Calculated properties

crystal; space group; system; functional; atomic volume [Å^3/atom]; observed
HfZrCl6; P312, no. 149; at a pressure of 3 GPa; PBE+D3(BJ); 21.7; -
NbIr; P4/mmm, no. 123; -; DFT (PBE); 16.0; volume 15.65 Å³/atom (diffraction)
SiO2; I4/mmm, no. 139; -; DFT (PBE); 18.1; SiO2 (P3221): volume 12.55 Å³/atom (diffraction)
vacancy-ordered double perovskite Rb2SnBr6; -; -; PET-OMAD-S (machine-learned potential); 33.3; -